Calculated properties

[PBEsol] rubidium potassium sulfide (RbKS3) (Cmc2_1): volume = 27.5 Å³/atom
[PBE] HfSnGe2O8 (Cm): volume = 12.5 Å³/atom
[PBE] WMoGeSi3 (Amm2), uniaxial strain ε = +3% along [100]: volume = 14.4 Å³/atom
[PBE+D3(BJ)] titanium platinum selenide (TiPtSe4) (P2/m): volume = 20.8 Å³/atom
[PET-OMAD-S (machine-learned potential)] Au2PbP2 (Cmcm), -0.75% biaxial strain in the (001) plane: volume = 20.4 Å³/atom; vs lab value: unstrained Au2PbP2 (Cmcm): volume = 20.64 Å³/atom (diffraction)
[PET-MAD-S 1.6 (machine-learned potential)] NbSn2 intermetallic (Fddd), uniaxial strain ε = -2.4% along [001]: volume = 22.2 Å³/atom; vs lab value: unstrained NbSn2 (Fddd): volume = 22.12 Å³/atom (diffraction)
[PBE] NbNO (I4_1md), uniaxial strain ε = +1% along [110]: volume = 13.4 Å³/atom; vs lab value: unstrained NbNO (P21/c): volume = 10.65 Å³/atom (diffraction)
[PBE] molybdenum cobalt nickel silicide (MoCoNiSi6) (I4mm), (001)-plane biaxial strain: +3%: volume = 14.4 Å³/atom
[EAM (force field)] PtNiCu2 intermetallic (C2/m): volume = 11.7 Å³/atom
[MACE-MPA-0 (machine-learned potential)] NaCrO2 (C2/m), -1.5% uniaxial strain along [001]: volume = 10.8 Å³/atom
[PBEsol] indium gallium nitride (InGa4N5) (R3m): volume = 12.3 Å³/atom
[LDA] OsSbSe (P2_1/c), (001)-plane biaxial strain: +2.4%: volume = 20.3 Å³/atom
[PBEsol] samarium manganese aluminum arsenide (SmMn2AlAs) (I4mm): volume = 16.9 Å³/atom
[LDA] lead magnesium sulfide (PbMgS2) (R3m), P = 6 GPa: volume = 24.0 Å³/atom
[PET-OMAD-S+D3(BJ) (machine-learned potential)] Sr3P4 (Fdd2): volume = 23.9 Å³/atom; vs lab value: volume = 25.90 Å³/atom (diffraction)
[r2SCAN+rVV10] hexagonal GST-147 (P-3m1): volume = 31.8 Å³/atom
[PBE] GeSiO4 (F-43m): volume = 19.2 Å³/atom
[PET-OMat-S+D3(BJ) (machine-learned potential)] delafossite CuInO2 (R-3m), +1% biaxial strain in the (0001) plane: volume = 14.1 Å³/atom; vs lab value: unstrained CuInO2 (R-3m): volume = 13.60 Å³/atom (diffraction)
[PBEsol] Y3Ga4N7 (C2/m): volume = 11.9 Å³/atom
[PBE] zinc-blende GaN (F-43m): volume = 11.8 Å³/atom; vs lab value: GaN (P63mc): volume = 11.52 Å³/atom (diffraction)
[rigid-ion Morse (force field)] zirconium titanate (ZrTiO4) (Pmma): volume = 13.0 Å³/atom
[PBE+U] zinc manganese nickel oxide (ZnMnNiO4) (P4_322): volume = 10.7 Å³/atom
[EAM (force field)] Fe2Co2PtNi (P4mm): volume = 11.5 Å³/atom
[RPBE] hcp cadmium: volume = 24.2 Å³/atom; vs lab value: volume = 21.59 Å³/atom (diffraction)